Simulation summary

With r²SCAN+rVV10, we obtain for RbB(OH)<sub>4</sub> (space group I-4) a volume per atom of 10.0 Å3/atom.
With r²SCAN+rVV10, we obtain for NaIrS<sub>2</sub> (space group P-3m1) a volume per atom of 17.6 Å3/atom.
With r2SCAN meta-GGA, we obtain for Cs2MgSi4 (space group F-43m) a volume per atom of 30.7 Å3/atom.
With r2SCAN meta-GGA, we obtain for RbY<sub>2</sub>AsS<sub>2</sub> (space group P-3m1) a volume per atom of 26.6 Å3/atom.
With r²SCAN+U, we obtain for Mn2O3(OH) (space group Pm) a volume per atom of 10.2 Å3/atom.
Calculations on phosphorus oxynitride (PON) (space group P2<sub>1</sub>2<sub>1</sub>2<sub>1</sub>) with r2SCAN meta-GGA yield a volume per atom of 12.2 Å3/atom.
Calculations on Na<sub>5</sub>TlO<sub>4</sub> (space group P2<sub>1</sub>2<sub>1</sub>2) with r2SCAN meta-GGA yield a volume per atom of 14.7 Å3/atom.
Measurements on (C4H6ON3)(HSO4) (Cc) find a volume of 9.59 Å³/atom (120 K, diffraction). Calculations on (C<sub>4</sub>H<sub>6</sub>ON<sub>3</sub>)(HSO<sub>4</sub>) (space group Cc) with r²SCAN+D4 yield a volume per atom of 9.4 Å3/atom.